crystal, symmetry, system, theory, remark, result, observed
stannous chloride, "Pnma, No. 62", on the lattice of SnBr2, evGW@r²SCAN, -, theoretical band gap 4.89 eV, unstrained SnCl2 (Pnma): band gap = 3.9 eV
As2NbTe3, "P-3m1, No. 164", -, rev-vdW-DF2, -, theoretical band gap 0.00 eV, -
Ba2NiP2, I4/mmm, at 3 GPa, GGA-PBEsol, -, volume 27.7 Å³ per atom, -
Sn2Cd3S3Se2, "R3m, No. 160", -, GGA-PBEsol, -, volume 29.0 Å³ per atom, -
zinc diphosphide, "Pna21, No. 33", -, HSE06 hybrid DFT, -, theoretical smallest direct gap 2.594 eV, ZnP2 (P43212): smallest direct gap = 2.46 eV (at an unstated temperature)
magnesium molybdate, "P4/nbm, No. 125", -, GGA-PBEsol, -, volume 10.6 Å³ per atom, "MgMoO4 (C2/m): volume = 13.23 Å³/atom (293 K, diffraction)"
Co5Ni, "Cmmm, No. 65", -, v2-sregTM, -, theoretical band gap 0.00 eV, -
V4S6TeSe, "P1, No. 1", -, TM, doubtful: it includes the strain energy of another functional's geometry, formation energy -0.89 eV per atom, -